DFT results

We ran DFT (PBEsol) on Mg3CdO4 (space group Pm-3m, no. 221) (pressurized to 1.5 GPa) (remark: without LO-TO splitting) and found that its top optical phonon is 576 cm⁻¹.

We ran PET-OMat-S (machine-learned potential) on Sc2TiNbAg4 (space group Pmm2, no. 25) (remark: without LO-TO splitting) and found that its top optical phonon is 208 cm⁻¹.

When Si2C3 (space group I-4m2, no. 119) is calculated with DFT (PBEsol) (remark: without LO-TO splitting), the top optical phonon is 1011 cm⁻¹.

We ran DFT (PBE) on a two-dimensional crystal of MoSSe (remark: without LO-TO splitting) and found that its top optical phonon is 426 cm⁻¹.

When CdTe (space group Fm-3m, no. 225) (same cell size and shape as MnTe) is calculated with DFT-LDA (remark: without LO-TO splitting), the top optical phonon is 182 cm⁻¹. When unstrained CdTe (F-43m) is measured, the highest zone-centre phonon is 141 cm⁻¹ (Raman scattering).

We ran DFT-LDA on LiOH (space group P4/nmm, no. 129) (+2% biaxial strain parallel to (001)) (remark: without LO-TO splitting) and found that its top optical phonon is 3792 cm⁻¹. In experiments on unstrained LiOH (P4/nmm), the highest zone-centre phonon is 3678 cm⁻¹ (powder, infrared absorption).

When TiCo2Al (space group P4/mmm, no. 123) (-1.6% uniaxial strain parallel to [001]) is calculated with DFT (PBEsol) (remark: without LO-TO splitting), the top optical phonon is 420 cm⁻¹.

We ran DFT (PBE) on a two-dimensional crystal of MoSe2 (remark: without LO-TO splitting) and found that its top optical phonon is 343 cm⁻¹.

We ran DFT (PBE) on Ge7Si3 (space group R3m, no. 160) (remark: without LO-TO splitting) and found that its top optical phonon is 454 cm⁻¹.

When ThGeO4 (space group I41/a, no. 88) is calculated with r²SCAN+D3(BJ) (remark: without LO-TO splitting), the top optical phonon is 780 cm⁻¹.

When CdI2-type SnSe2 ((0001) biaxial strain, ε∥ = +2%, ε⊥ = 0) is calculated with DFT-LDA (remark: without LO-TO splitting), the top optical phonon is 236 cm⁻¹.

We ran PET-OMat-S (machine-learned potential) on zinc-blende GaN (space group F-43m, no. 216) (same cell size and shape as AlN) (remark: without LO-TO splitting) and found that its top optical phonon is 593 cm⁻¹. Experimentally, unstrained GaN (F-43m) has a highest zone-centre phonon of 552 cm⁻¹.

We ran SevenNet-l3i5 (machine-learned potential) on a two-dimensional crystal of AuBr (-1% in-plane biaxial strain) (remark: doubtful: it relaxed to a cell whose proportions differ from the given one's by over 8%; without LO-TO splitting) and found that its top optical phonon is 220 cm⁻¹.

We ran MACE-MPA-0 (machine-learned potential) on Au2Cu3NiSn2 (space group Pm, no. 6) (remark: without LO-TO splitting) and found that its top optical phonon is 168 cm⁻¹.

We ran DFT (PBEsol) on AgLiCl2 (space group R-3m) (+1% uniaxial strain along [0001]) (remark: without LO-TO splitting) and found that its top optical phonon is 281 cm⁻¹.

We ran DFT (PBEsol) on rock-salt LaSb (space group Fm-3m, no. 225) (remark: without LO-TO splitting) and found that its top optical phonon is 126 cm⁻¹.

We ran SevenNet-0 (machine-learned potential) on PSbO4 (space group Cmmm, no. 65) (remark: without LO-TO splitting) and found that its top optical phonon is 776 cm⁻¹. Experimentally, PSbO4 (monoclinic layered, P21/m) has a highest zone-centre phonon of 1053 cm⁻¹ (powder, 300 K, Raman scattering).

When CSi2O6 (space group C222, no. 21) is calculated with DFT (PBEsol) (remark: without LO-TO splitting), the top optical phonon is 1259 cm⁻¹.

We ran DFT (PBEsol) on Cu2MnN2 (space group P-3m1, no. 164) (remark: without LO-TO splitting) and found that its top optical phonon is 571 cm⁻¹.

When AgPt2AsO4 (space group Immm, no. 71) is calculated with MACE-MPA-0 (machine-learned potential) (remark: doubtful: it relaxed to a cell whose proportions differ from the given one's by over 8%; without LO-TO splitting), the top optical phonon is 625 cm⁻¹.

We ran PET-OMat-S (machine-learned potential) on Si2N2O (space group Cmc21, no. 36) (+2% uniaxial strain parallel to [100]) (remark: without LO-TO splitting) and found that its top optical phonon is 1014 cm⁻¹.

We ran DFT (PBEsol) on zinc-blende GaSb (remark: without LO-TO splitting) and found that its top optical phonon is 220 cm⁻¹. Measurements on it find a highest zone-centre phonon of 225.6 cm⁻¹ (zinc blende, Raman scattering).

We ran r2SCAN meta-GGA on Na4Mg2CS2 (space group P4/mmm, no. 123) (remark: without LO-TO splitting) and found that its top optical phonon is 388 cm⁻¹.

We ran SevenNet-0 (machine-learned potential) on SiCO4 (space group P21, no. 4) (remark: without LO-TO splitting) and found that its top optical phonon is 1234 cm⁻¹.